{"formula": "InO3Y", "sg": "P63/mmc", "xc": "HSE03", "calculated band gap [eV]": 3.31, "observed": "InO3Y (P63cm): band gap 3.8 eV (powder, diffuse reflectance edge)"}
{"formula": "Ga2SeTe", "case": "freestanding sheet, double layer, 180° relative rotation, Se facing a hollow of the other layer", "xc": "HSEsol", "remark": "doubtful", "E_vac − E_VBM [eV]": 5.31}
{"formula": "FePdNi4", "sg": "P-3m1", "case": "1 + 1 superlattice", "xc": "EAM (force field)", "bulk modulus B [GPa]": 152}
{"formula": "Pd3Sc2Sm", "sg": "P4/mmm", "xc": "MACE-MPA-0 (machine-learned potential)", "Voigt–Reuss–Hill shear modulus [GPa]": 28.22, "Young's modulus (Voigt–Reuss–Hill average) [GPa]": 76.50, "C11 [GPa]": 115.2, "C12 [GPa]": 71.29, "C13 [GPa]": 69.74, "C33 [GPa]": 144.0}
{"formula": "AuMgPtTa", "sg": "P4/mmm", "case": "superlattice with 2/2 periodicity", "xc": "WC", "density of states within about 0.4 eV of the Fermi energy [states/eV per atom]": 0.549}
{"formula": "AsB4P2Sb", "sg": "Pm", "case": "superlattice with 1/1 periodicity", "xc": "HSE06 hybrid DFT", "volume [Å³ per atom]": 13.5}
{"formula": "Au2HfNi2Si4Zr", "sg": "P-4m2", "case": "superlattice with 2/2 periodicity", "xc": "r2SCAN-L", "remark": "doubtful: it includes the strain energy of another functional's geometry", "heat of formation [eV per atom]": -0.37}
{"formula": "CdMgSeTe", "sg": "P4/mmm", "case": "superlattice with 1/1 periodicity", "xc": "DFT (PBEsol)", "volume [Å³ per atom]": 24.1}
{"formula": "L12 PbPd3", "xc": "PET-MAD-S 1.6 (machine-learned potential)", "volume [Å³ per atom]": 17.0, "observed": "volume 16.16 Å³/atom (diffraction)"}
{"formula": "AlInPd6", "sg": "R-3m", "case": "superlattice with 2/2 periodicity", "xc": "DFT (PBEsol)", "density of states within about 0.4 eV of the Fermi energy [states/eV per atom]": 0.757, "Voigt–Reuss–Hill shear modulus [GPa]": 52.05, "Young's modulus (Voigt–Reuss–Hill average) [GPa]": 142.6, "isotropic Poisson ratio (VRH)": 0.369, "speed of sound (longitudinal, polycrystalline) [km/s]": 4.816, "polycrystalline shear wave velocity [km/s]": 2.193}
{"formula": "U2SOTe2", "sg": "P-4m2", "case": "1 + 1 superlattice", "xc": "r2SCAN meta-GGA", "calculated band gap [eV]": 0.00}
{"formula": "Hf4C2TeSe", "sg": "R3m", "case": "1 + 1 superlattice", "xc": "HSE03", "volume [Å³ per atom]": 16.6}